Formula & Space group & Case & Theory & Remark & Computed minimum direct band gap [eV] & experimental value \\
\hline
orthorhombic BGaAlP3 & Imm2, no. 44 & (010) facet, 7.2 Å thin film & revPBE+D3(BJ) & - & 0.986 & - \\
tetragonal BaFe2PAs & I4mm, no. 107 & (100) facet, 3.9 Å thin film & PBE & doubtful: the gap is so narrow that the bands may be crossed or inverted & 0.059 & - \\
rutile-type silicon dioxide & - & (110) facet, 5.9 Å thin film & PBE & - & 4.165 & bulk SiO2 (P42/mnm): optical gap = 8.75 eV (single crystal, 290 K, optical absorption threshold) \\
tetragonal ordered Ge0.5Si0.5O2 & P-421m, no. 113 & (100) facet, 8.6 Å thin film & PBE0@PBE & - & 5.650 & - \\
Sn2CGe & P3m1 & (11-20) surface, 3.9 Å film & PBE & doubtful: the gap is so narrow that the bands may be crossed or inverted & 0.063 & - \\
4H-tin(IV) sulfide & - & sheet, 2-layer-thick film & rSCAN & - & 1.974 & bulk SnS2 (P-3m1): smallest direct gap = 2.88 eV (optical measurement) \\
sinoite (disilicon dinitride oxide) & - & - & PBE0@PBE & - & 7.265 & - \\
HfTiO4 & C2/m & (001) surface, 7.2 Å film & r2SCAN & - & 3.474 & - \\